DFT results

Within PBE, monoclinic PtAg2NiSi4 (space group No. 6) is found to have a density of 7.193 g/cc, an average nearest-neighbor distance of 2.387 Å, a cell parameter a of 5.352 Å, a lattice parameter b of 3.755 Å, a c of 6.684 Å and a lattice angle β of the conventional cell of 90.80 degrees.

monoclinic Ga3PAsSb (space group No. 8) was studied in PBEsol, where its density equals 5.138 g/cc, its average nearest-neighbor distance equals 2.421 Å, its cell parameter a equals 13.43 Å, its lattice parameter b equals 4.056 Å, its c equals 5.726 Å and its lattice angle β of the conventional cell equals 115.2 degrees.

rhombohedral NbBiCl (space group No. 160) was studied in PBE+D3(BJ), where its density equals 7.993 g/cc, its average nearest-neighbor distance equals 2.698 Å, its cell parameter a equals 3.229 Å, its c equals 23.28 Å and its mean distance between the bismuth site and the 3 closest atoms equals 3.074 Å.

Within PBE, Na3OI (space group Pm-3m) is found to have a density of 3.309 g/cc, an average nearest-neighbor distance of 2.565 Å, a cell parameter a of 4.738 Å and a mean distance between the iodine site and the 12 closest atoms of 3.350 Å. Experiment gives it a = 4.689 Å (295 K, powder X-ray diffraction).

rhombohedral In2NAs (space group No. 160) was studied in PBE, where its density equals 5.946 g/cc, its average nearest-neighbor distance equals 2.348 Å, its cell parameter a equals 3.937 Å, its c equals 39.77 Å and its mean distance between the nitrogen site and the 4 closest atoms equals 2.303 Å.

tetragonal Ba2ZrSnO6 (space group No. 123) was studied in PBE, where its density equals 6.452 g/cc, its average nearest-neighbor distance equals 2.270 Å, its cell parameter a equals 4.224 Å, its c equals 8.377 Å and its mean distance between the tin site and the 5 closest atoms equals 2.098 Å.

Within PBEsol, hexagonal InGaO2 (space group No. 194) is found to have a density of 7.087 g/cc, an average nearest-neighbor distance of 2.066 Å, a cell parameter a of 2.994 Å, a c of 13.07 Å and a mean distance between the gallium site and the 6 closest atoms of 2.002 Å.

Within PBEsol, tetragonal Be5S4Se (space group No. 119) is found to have a density of 2.849 g/cc, an average nearest-neighbor distance of 2.113 Å, a cell parameter a of 3.466 Å, a c of 24.48 Å and a mean distance between the beryllium site and the 4 closest atoms of 2.122 Å.

cubic GeSn7 (space group No. 215) (+1.6% axial strain in the [110] direction) was studied in r2SCAN, where its density equals 5.525 g/cc, its average nearest-neighbor distance equals 2.756 Å, its min. Ge–1NN distance equals 2.705 Å, its distance from Ge to its farthest first-shell neighbor equals 2.718 Å and its average Poisson strain equals -0.394 %.

HfZrN2 (space group P4/nmm) was studied in PBE, where its density equals 10.39 g/cc, its average nearest-neighbor distance equals 2.254 Å, its cell parameter a equals 3.230 Å, its c equals 9.126 Å and its mean distance between the zirconium site and the 6 closest atoms equals 2.294 Å.

Within PBEsol, orthorhombic Fe2CoPt2Cu3 (space group No. 25) is found to have a density of 12.67 g/cc, an average nearest-neighbor distance of 2.482 Å, a cell parameter a of 3.534 Å, a lattice parameter b of 3.822 Å, a c of 7.289 Å and a mean distance between the copper site and the 12 closest atoms of 2.584 Å.

Mg2CdZn2Se5 (space group Imm2) was studied in r2SCAN, where its density equals 4.509 g/cc, its average nearest-neighbor distance equals 2.526 Å, its cell parameter a equals 4.137 Å, its lattice parameter b equals 4.140 Å, its c equals 29.53 Å and its mean distance between the selenium site and the 4 closest atoms equals 2.543 Å.

tetragonal MnFePt3Ni3 (space group No. 115) was studied in PBEsol, where its density equals 14.27 g/cc, its average nearest-neighbor distance equals 2.590 Å, its cell parameter a equals 3.688 Å, its c equals 7.461 Å and its mean distance between the platinum site and the 12 closest atoms equals 2.626 Å.

cubic MnGa4 (space group No. 229) (+1.2% equibiaxial strain in (001)) was studied in PBE, where its density equals 6.175 g/cc, its average nearest-neighbor distance equals 2.443 Å, its min. Ga–1NN distance equals 2.443 Å, its distance from Ga to its farthest first-shell neighbor equals 2.443 Å and its relative change in the (001) interplanar spacing equals -0.766 %.

AuNiIn (space group P63/mmc) was studied in PBEsol, where its density equals 13.04 g/cc, its average nearest-neighbor distance equals 2.629 Å, its cell parameter a equals 4.451 Å, its c equals 5.497 Å and its mean distance between the nickel site and the 11 closest atoms equals 2.790 Å.

cubic ScInN2 (space group No. 227) was studied in PBEsol, where its density equals 6.575 g/cc, its average nearest-neighbor distance equals 2.261 Å and its cell parameter a equals 9.121 Å.

Within PBEsol, rhombohedral Al2Te3 (space group No. 167) is found to have a density of 5.494 g/cc, an average nearest-neighbor distance of 2.748 Å, a cell parameter a of 6.969 Å, a c of 18.83 Å and a mean distance between the tellurium site and the 4 closest atoms of 2.783 Å. When Al2Te3 (phase not stated) is measured, the density is 4.5 g/cm³ (300 K).

Within rev-vdW-DF2, Janus SnSSe is found to have a density of 5.162 g/cc, an average nearest-neighbor distance of 2.657 Å, a cell parameter a of 3.776 Å, a c of 5.985 Å and a mean distance between the tin site and the 6 closest atoms of 2.671 Å.

GaB2N3 (space group C2/m) was studied in r2SCAN+rVV10, where its density equals 3.540 g/cc, its average nearest-neighbor distance equals 1.493 Å, its cell parameter a equals 13.75 Å, its lattice parameter b equals 2.673 Å, its c equals 8.120 Å and its lattice angle β of the conventional cell equals 123.0 degrees.

orthorhombic KAg2I3 (space group No. 63) was studied in PBEsol, where its density equals 4.879 g/cc, its average nearest-neighbor distance equals 2.950 Å, its cell parameter a equals 10.81 Å, its lattice parameter b equals 14.11 Å, its c equals 5.673 Å and its mean distance between the potassium site and the 8 closest atoms equals 3.724 Å.

monoclinic TiPS3 (space group No. 12) was studied in rev-vdW-DF2, where its density equals 3.067 g/cc, its average nearest-neighbor distance equals 2.157 Å, its cell parameter a equals 5.906 Å, its lattice parameter b equals 10.22 Å, its c equals 6.579 Å and its lattice angle β of the conventional cell equals 107.4 degrees.

Within LDA, wurtzite InSb is found to have a density of 5.834 g/cc, an average nearest-neighbor distance of 2.794 Å, a cell parameter a of 4.554 Å, a c of 7.498 Å and a mean distance between the antimony site and the 4 closest atoms of 2.796 Å. In the lab, InSb (F-43m) shows a density of 5.78 g/cm³ (300 K). In the lab, InSb (P63mc) shows a = 4.571, c = 7.522 Å (nanostructure, X-ray diffraction).

Within PBE, rhombohedral Sn2SeTe (space group No. 166) is found to have a density of 6.101 g/cc, an average nearest-neighbor distance of 3.098 Å, a cell parameter a of 4.409 Å, a c of 43.08 Å and a mean distance between the tin site and the 6 closest atoms of 3.116 Å.

cubic Li3Zn (space group No. 225) was studied in LDA, where its density equals 2.412 g/cc, its average nearest-neighbor distance equals 2.681 Å, its cell parameter a equals 6.192 Å and its mean distance between the zinc site and the 8 closest atoms equals 2.681 Å.

tetragonal PbSi9 (space group No. 82) was studied in PBE, where its density equals 3.474 g/cc, its average nearest-neighbor distance equals 2.397 Å, its cell parameter a equals 8.851 Å, its c equals 5.612 Å and its mean distance between the lead site and the 4 closest atoms equals 2.653 Å.

CuAuSb (space group P4/nmm) was studied in LDA, where its density equals 10.97 g/cc, its average nearest-neighbor distance equals 2.642 Å, its cell parameter a equals 4.540 Å, its c equals 5.616 Å and its mean distance between the copper site and the 6 closest atoms equals 2.655 Å.

monoclinic Ga4Al3As7 (space group No. 8) (Cm configuration, 43% heteroatomic pairs) was studied in r2SCAN, where its density equals 4.599 g/cc, its average nearest-neighbor distance equals 2.453 Å, its cell parameter a equals 17.47 Å, its lattice parameter b equals 4.014 Å, its c equals 9.820 Å and its lattice angle β of the conventional cell equals 112.0 degrees.

Within PBEsol, tetragonal Sn5C2Ge3 (space group No. 119) is found to have a density of 6.074 g/cc, an average nearest-neighbor distance of 2.432 Å, a cell parameter a of 4.018 Å, a c of 28.30 Å and an average distance from the Sn site to its first coordination shell of 2.436 Å.

Within PBE, hexagonal MnP (space group No. 194) is found to have a density of 5.467 g/cc, an average nearest-neighbor distance of 2.355 Å, a cell parameter a of 3.371 Å, a c of 5.302 Å and a mean distance between the phosphorus site and the 6 closest atoms of 2.355 Å. As measured, MnP (Pnma) has a density of 5.776 g/cm³ (X-ray).

tetragonal Cd4GeSiO8 (space group No. 82) was studied in PBE, where its density equals 5.478 g/cc, its average nearest-neighbor distance equals 1.862 Å, its cell parameter a equals 7.707 Å, its c equals 6.924 Å and its mean distance between the cadmium site and the 4 closest atoms equals 2.224 Å.

Within r2SCAN, orthorhombic LuZrNO2 (space group No. 51) is found to have a density of 7.495 g/cc, an average nearest-neighbor distance of 2.084 Å, a cell parameter a of 5.972 Å, a lattice parameter b of 3.836 Å, a c of 6.039 Å and an average distance from the Lu site to its first coordination shell of 2.123 Å.

Within PBE, tetragonal Zr2V3C2N3 (space group No. 107) is found to have a density of 6.341 g/cc, an average nearest-neighbor distance of 2.069 Å, a cell parameter a of 3.109 Å, a c of 21.74 Å and a mean distance between the vanadium site and the 6 closest atoms of 2.159 Å.